{"compound": "TaCrIr10", "space_group": "C2/m, #12", "method": "DFT-r2SCAN", "average DOS within approximately ±0.4 eV of the Fermi level [states/eV per atom]": 0.731, "spin polarization near the Fermi level [%]": 13.65, "highest spin magnetic moment among all atomic sites [Bohr magnetons]": 2.429}
{"compound": "PtAl5", "space_group": "I4/mcm, #140", "method": "HSEsol", "average DOS within approximately ±0.4 eV of the Fermi level [states/eV per atom]": 0.192}
{"compound": "TiCo2Sn", "space_group": "I4/mmm, #139", "method": "BEEF-vdW", "average DOS within approximately ±0.4 eV of the Fermi level [states/eV per atom]": 0.421, "spin polarization near the Fermi level [%]": 32.02, "highest spin magnetic moment among all atomic sites [Bohr magnetons]": 1.075, "experiment": "TiCo2Sn (Fm-3m): ordered moment 1.03 μB (for Co, Moment per Co)"}
{"compound": "CuGaTe2", "space_group": "Cm, #8", "method": "PBEsol+D3", "average DOS within approximately ±0.4 eV of the Fermi level [states/eV per atom]": 0.204}